Simulation summary

HSE06 run on N6OP4 (space group Pnnm) finished: ε_inf = 3.29, refr. index = 1.81, birefringence δ = 0.126, optical reflectivity at photon energies below Eg = 0.084, electronic dipole polarizability = 14.8 Å³ per formula unit
r2SCAN+rVV10 run on InSeSn (space group P-3m1) finished: mean phonon frequency ⟨ω⟩ for In atoms = 108 1/cm, mean phonon frequency ⟨ω⟩ for Sn atoms = 130 1/cm, mean phonon frequency ⟨ω⟩ for Se atoms = 126 1/cm
r2SCAN+U and HSE06 run on MgFeGeO4 (space group Imma) finished: ε_inf = 3.62, phonon contribution to the static permittivity = 5.51, refr. index = 1.90, birefringence δ = 0.027, optical reflectivity at photon energies below Eg = 0.097, electronic dipole polarizability = 8.10 Å³ per formula unit
HSE06 + spin-orbit coupling run on calcium titanium sulfide (space group Pnma), valence-band holes finished: maximum PF/τ at 300 K = 5.9 ×10¹⁰ W/(m K² s), maximum PF/τ at 600 K = 22 ×10¹⁰ W/(m K² s), maximum PF/τ at 900 K = 39 ×10¹⁰ W/(m K² s)
r2SCAN run on GeSi3Ti2 (space group C222_1) finished: thermal pressure coefficient along the a axis at 300 K = 4.1 MPa/K, thermal pressure coefficient along the b axis at 300 K = 4.1 MPa/K, c-axis thermal pressure coefficient at 300 K = 4.7 MPa/K
r2SCAN run on niobium sesquioxide (space group R-3) finished: mean phonon frequency ⟨ω⟩ for Nb atoms = 249 1/cm, mean phonon frequency ⟨ω⟩ for O atoms = 433 1/cm
r2SCAN and r2SCAN+rVV10 run on Ba3Hf2S7 (space group I4/mmm) finished: highest longitudinal-optic (LO) polar mode frequency = 421 1/cm
r2SCAN run on Pd5AlSi (space group P4/mmm) finished: phonon energy at 50% accumulation of the 77 K electrical resistivity = 6.7 meV
r2SCAN+rVV10 run on LiBaSb (space group P63/mmc), at 300 K finished: phonon thermal conductivity in the a direction inside one 100 nm grain = 2.9 W/m·K, phonon thermal conductivity in the b direction inside one 100 nm grain = 2.9 W/m·K, lattice thermal conductivity along the c axis within a single 100 nm grain = 2.6 W/m·K
HSE06 + spin-orbit coupling run on SnO (space group Pbcm), holes finished: maximum PF/τ at 300 K = 23 ×10¹⁰ W/(m K² s), maximum PF/τ at 600 K = 51 ×10¹⁰ W/(m K² s), maximum PF/τ at 900 K = 74 ×10¹⁰ W/(m K² s)
r2SCAN+U+rVV10 and HSE06 run on Cr3O8 (space group C2/m) finished: static k value = 23
r2SCAN+U run on LiO6Si2V (space group C2/c) finished: volume = 10 A^3/atom; vs lab value: volume 10.33 Å³/atom (293 K, diffraction)
r2SCAN run on InRh3Sc2 (space group P-3m1) finished: ρ (I ∥ a) at 300 K = 17 uOhm cm, ρc(300 K) = 18 uOhm cm
HSE06 + spin-orbit coupling run on P2S7 (space group P2_1/c), valence-band holes finished: Seebeck coefficient S at T = 300 K and doping concentration 1e+18 cm⁻³ = 605 uV/K, Seebeck coefficient S at T = 300 K and doping concentration 1e+19 cm⁻³ = 407 uV/K, Seebeck coefficient S at T = 300 K and doping concentration 1e+20 cm⁻³ = 213 uV/K, Seebeck coefficient S at T = 300 K and doping concentration 1e+21 cm⁻³ = 37 uV/K
r2SCAN run on Ba3ZnSb2O9 (space group P63/mmc), at 300 K finished: lattice thermal conductivity along the a axis = 1.9 W/m·K, lattice thermal conductivity along [010] = 1.9 W/m·K, κph ∥ c = 2.0 W/m·K
r2SCAN+U run on Ba2CoSbO6 (space group I4/mmm) finished: vibrational contribution to the free energy at 50 K = 55 meV/atom, vibrational contribution to the free energy at 100 K = 53 meV/atom, vibrational contribution to the free energy at 200 K = 42 meV/atom, vibrational contribution to the free energy at 298 K = 22 meV/atom, vibrational contribution to the free energy at 600 K = -77 meV/atom, vibrational contribution to the free energy at 1000 K = -265 meV/atom